Calculated properties

r²SCAN predicts that a V_O⁰ center (5-fold site) in NaSr2Ta3O9 in P-3m1, trigonal (30-site supercell, all Δμ = 0 relative to the elemental phases) has a formation energy of 6.92 eV.
optB88-vdW predicts that Sc4AuSe3 in P2/c, monoclinic (remark: doubtful: it includes the strain energy of another functional's geometry) has a formation energy of -1.50 eV per atom.
LDA gives F substituting for O (next to 2 Ta) in Ba3ScTa2O9 in P-3m1 (1 in 18) a density of states within about 0.4 eV of the Fermi level of 0.236 states/eV per atom.
r²SCAN+D3(BJ)-ATM predicts that Al substituting for Zn in La2ZnVO6 in R-3 (1 in 4) has a net spin moment of the cell of 5 μB and a largest spin moment on one atom of 1.083 μB.
PBEsol gives Ag2Cu7(001) surface in Immm, orthorhombic (12.5-Å-thick slab) a surface energy of 1.16 J/m².
HSE06 predicts that Ni3AuBi8(0001) surface in R-3, rhombohedral (11.2-Å-thick slab) (remark: doubtful: the cells may differ in a second way, such as a distortion that only some of them made, so their differences needn't come from the stated change) has a work function of 4.14 eV.
optPBE-vdW gives a Ti_Hf center in HfCuGe2 in P4/nmm, tetragonal (on 1 of 8 sublattice sites) a density of states within about 0.4 eV of the Fermi level of 0.384 states/eV per atom.
r²SCAN gives Ba9SrCa2 in P4/mmm, tetragonal a density of states within about 0.4 eV of the Fermi level of 1.403 states/eV per atom.
r²SCAN+D4 predicts that a V_Ba⁰ center (6-fold site) in Ba2AuCu in Amm2, orthorhombic (cell size N_atoms = 24) has a density of states within about 0.4 eV of the Fermi level of 0.682 states/eV per atom.
r²SCAN gives Sr2Pt3AuGa4 in C222, orthorhombic a lattice constant a of 6.304 Å, a lattice constant b of 6.369 Å and a lattice constant c of 10.07 Å.
r²SCAN+D3(BJ) predicts that Nb2Se in P4/nmm, tetragonal has a volume of 18.7 Å³ per atom. Experimentally, Nb2Se (C2/m) has a volume of 18.51 Å³/atom (diffraction).
r²SCAN predicts that Fe2IrRh6(100) surface in C2/m, monoclinic (12.4-Å-thick slab) has a calculated band gap of 0.00 eV.
TASK predicts that a neutral In vacancy in InMn2GaO6 in R3 (40-atom cell) has a net spin moment of the cell of 29 μB and a largest spin moment on one atom of 3.930 μB.
PBEsol predicts that a (11-20)-oriented slab of MgZn3Te4 (ca. 11 Å thick) has a lattice constant a of 7.504 Å, a lattice constant b of 14.37 Å, a mean distance to the nearest neighbour of 2.614 Å and a height between the outermost atoms of 9.477 Å.
r²SCAN+D4 gives Sr5Ca2(110) surface in C2/m, monoclinic (10.6-Å-thick slab) a density of states within about 0.2 eV of the Fermi level of 1.308 states/eV per atom.
HSE06 gives a neutral Co-on-Rh antisite in NbRhCo4 in F-43m (24-atom cell, from the pure elements) (remark: doubtful: it includes the strain energy of another functional's geometry) a formation energy of 0.28 eV.
r²SCAN gives a V_Rb⁰ center in RbAlSbH in R3m, rhombohedral (32-site supercell, all Δμ = 0 relative to the elemental phases) a formation energy of 2.56 eV.
r²SCAN gives NiAs-type scandium monotelluride(11-20) surface in P63/mmc, hexagonal (10.1-Å-thick slab) a surface energy of 0.76 J/m².
PBEsol predicts that an Y_Sn center in L12 Ni3Sn in Pm-3m, cubic (on 1 of 8 sublattice sites) has a density of states within about 0.4 eV of the Fermi level of 0.869 states/eV per atom.
PBEsol gives a Pt_Te⁰ center in Ti6PtTe2 in P-62m, hexagonal (cell size N_atoms = 27) a density of states within about 0.4 eV of the Fermi level of 0.977 states/eV per atom.
r²SCANh predicts that Hg2Mo2O7 in P2/c, monoclinic has a calculated widest gap near the Fermi level of 3.257 eV and a calculated gap between filled and empty levels of 3.257 eV.
BEEF-vdW predicts that TiZn6 in R-3m, rhombohedral has a density of states within about 0.2 eV of the Fermi level of 0.480 states/eV per atom.
PBEsol predicts that Sc3Cu2Al(101) surface in P4/mmm, tetragonal (6.1-Å-thick slab) (remark: doubtful) has a density of states within about 0.2 eV of the Fermi level of 1.127 states/eV per atom.
rev-vdW-DF2 predicts that a Sb_Si center in Sc5Si2Bi in Fmmm, orthorhombic (on 1 of 8 sublattice sites) (remark: doubtful: it includes the strain energy of another functional's geometry) has a substitution energy of 0.03 eV.